Computed values

HfTaSe₄ (C2/m), -2% (001) biaxial strain; PBE+D3(BJ); density of electronic states g(E) within roughly 0.2 eV on either side of the Fermi level: 0.347 states/eV per atom; energy difference ΔE with respect to the unstrained lattice: 5.574 meV/atom; mean biaxial stress (tension positive): -2.072 GPa
TaWMo₂Ge₄Si₄ (Imm2), at 20 GPa; GGA-PBE; density of electronic states g(E) within roughly 0.4 eV on either side of the Fermi level: 0.263 states/eV per atom
InGaSSe (P-6m2); SevenNet-l3i5+D3(BJ) (machine-learned potential); C44: 6.14 GPa
Mg₂Cd₄ZnS₇ (R-3m), -2% (0001) biaxial strain; GGA-PBE; (0001) out-of-plane strain: 1.491 %
Ga₂PBr (R3m); PET-OMAD-S+D3(BJ) (machine-learned potential); bulk modulus B_0: 31 GPa
TiTaGeSi₃ (C222), -1.5% (010) biaxial strain; r²SCAN; density of electronic states g(E) within roughly 0.4 eV on either side of the Fermi level: 0.269 states/eV per atom; energy difference ΔE with respect to the unstrained lattice: 10.31 meV/atom; mean biaxial stress (tension positive): -7.710 GPa
ordered HgSe₀.₅Te₀.₅ (R3m); GGA-PBE; cell volume per atom: 34.2 Å3/atom
HfGeSi2O8 (I-4m2), +1% biaxial strain in the (110) plane; GGA-PBEsol; a: 6.356 Å; lattice constant c: 6.054 Å; density: 5.912 g cm⁻³; avg. NN distance r_NN: 1.703 Å; shortest center-to-vertex distance in the O coordination polyhedron: 1.624 Å; longest center-to-vertex distance in the O coordination polyhedron: 1.657 Å
CdIn₂Se₂Te₂ (C2), +1.5% [100] uniaxial strain; HSE; theoretical smallest direct gap: 1.329 eV
Sc₂InAlO₆ (P-6m2); LDA; theoretical smallest direct gap: 2.702 eV
In₂TlGaTe₄ (I222), -1.2% (100) biaxial strain; PET-OMat-S (machine-learned potential); cell volume per atom: 32.6 Å3/atom
KScO2 (R-3m); SevenNet-0 (machine-learned potential); formation energy per atom: -2.80 eV/atom
lithium indium oxide (LiInO₂) (P4/mmm); rev-vdW-DF2; softest optical mode frequency at q = 0 (negative if unstable): -401.0 cm⁻¹
Ta₃Cr₃Ga₂ (Pmm2); PET-OMat-S (machine-learned potential); formation energy per atom: 0.03 eV/atom
ordered Sn₀.₁₂₅Si₀.₈₇₅ (P-4m2); GGA-PBEsol; shear modulus (VRH average): 52.50 GPa; Hill-averaged Young's modulus: 129.8 GPa; C11: 161.2 GPa; C12: 30.11 GPa; C13: 54.91 GPa
ZnS (P63mc), on the lattice of ZnSe; rSCAN; theoretical E_gap: 1.90 eV; vs measured: unstrained ZnS (phase not stated): band gap = 3.8 eV (direct)
stannite-type CZTS, +1.6% [001] uniaxial strain; r²SCAN; a: 5.371 Å; lattice constant c: 11.03 Å; density: 4.588 g cm⁻³; avg. NN distance r_NN: 2.324 Å; shortest center-to-vertex distance in the S coordination polyhedron: 2.301 Å; longest center-to-vertex distance in the S coordination polyhedron: 2.441 Å; vs measured: unstrained Cu2ZnSnS4 (kesterite, I-42m): a = 5.427, c = 10.848 Å (powder, X-ray diffraction), density = 4.567 g/cm³ (powder, X-ray density, X-ray diffraction)
MoSeTe, free-standing 2D crystal, in-plane strain: +2.4%, biaxial; MACE-MPA-0 (machine-learned potential); energy difference ΔE with respect to the unstrained lattice: 12.87 meV/atom; mean in-plane stress (σ_xx + σ_yy)/2 (negative in compression): 2.416 N/m
Zr3S2Se4 (P-3m1); r²SCAN+D3(BJ); hole effective mass m_h* harmonically averaged over directions: 0.291 mₑ
Ca2ZrSnO6 (Amm2); RPBE (remark: doubtful: it includes the strain energy of another functional's geometry); formation energy per atom: -2.51 eV/atom
alpha-tin selenide; GGA-PBE (remark: doubtful: it includes the strain energy of another functional's geometry); formation energy per atom: -0.43 eV/atom; vs measured: formation enthalpy = -94.1 kJ/mol, or -0.488 eV/atom (298 K)
GeSi₅ (I-4m2), -2.25% (001) biaxial strain; LDA; softest optical mode frequency at q = 0 (negative if unstable): 104.2 cm⁻¹
monoclinic Cr₃Se₄, -2% [010] uniaxial strain; MS2; density of electronic states g(E) within roughly 0.2 eV on either side of the Fermi level: 0.268 states/eV per atom; near-E_F spin polarization: 53.54 %; largest local magnetic moment (spin contribution): 3.444 μ_B; energy difference ΔE with respect to the unstrained lattice: 2.702 meV/atom; uniaxial stress (+ tensile, − compressive): -2.160 GPa; vs measured: unstrained Cr3Se4 (C2/m): ordered moment = 4 μB (for Cr, 4.2 K, Cr I site)
InGaAsSb (R3m); GGA-PBE; bulk modulus B_0: 46 GPa
InAlN2 (P3m1); GGA-PBE (remark: doubtful); average ε_∞: 6.534; direction-averaged n(0): 2.556
CsCl-type ruthenium aluminide; revPBE; cell volume per atom: 13.7 Å3/atom; vs measured: volume = 13.39 Å³/atom (diffraction)
In2GaAlO6 (P-6m2); GGA-PBE (remark: without LO-TO splitting); highest optical phonon frequency at Γ: 695 cm⁻¹
alpha-gallium oxide (R-3c); GGA-PBEsol; cell volume per atom: 9.7 Å3/atom; vs measured: Ga2O3 (C2/m): volume = 10.44 Å³/atom (273 K, diffraction)
AlN (Fm-3m); AM05; bulk modulus B_0: 263 GPa; vs measured: bulk modulus = 221 GPa (rocksalt)
CoPtCu₂ (Cmmm); EAM (force field) (remark: without LO-TO splitting); highest optical phonon frequency at Γ: 283 cm⁻¹
Ba₄Ni₆SO₁₆ (Fmm2); PBE+U; largest local magnetic moment (spin contribution): 2.040 μ_B
Ta3NbO10 (Amm2), -2.4% biaxial strain in the (001) plane; GGA-PBE (remark: doubtful); hole effective mass m_h* harmonically averaged over directions: 2.638 mₑ